Calculated properties

| compound | symmetry | case | functional | result | experiment |
|---|---|---|---|---|---|
| zincblende CuCl | - | (110) facet, film thickness 11.2 Å | HSE | calculated smallest valence-to-conduction band gap at the same k-point 3.139 eV | bulk CuCl (F-43m): band gap = 3.4 eV (4 K) |
| hafnon (HfSiO$_{4}$) | - | (110) facet, film thickness 4.7 Å | GGA-PBE | ⟨d$_{NN}$⟩ 1.745 Å; distance between the top and bottom atomic planes of the slab 4.281 Å; shortest interatomic distance 1.657 Å | - |
| Al1 Bi1 In1 Sb1 | No. 160 | (11$\bar{2}$0) facet, film thickness 6.9 Å | SCAN | ionization potential 4.72 eV | - |
| Al1 As2 Ga2 Sb1 | No. 119 | - | GGA-PBE | elastic stiffness constant C$_{33}$ 89.02 GPa; elastic stiffness constant C$_{44}$ 43.68 GPa | - |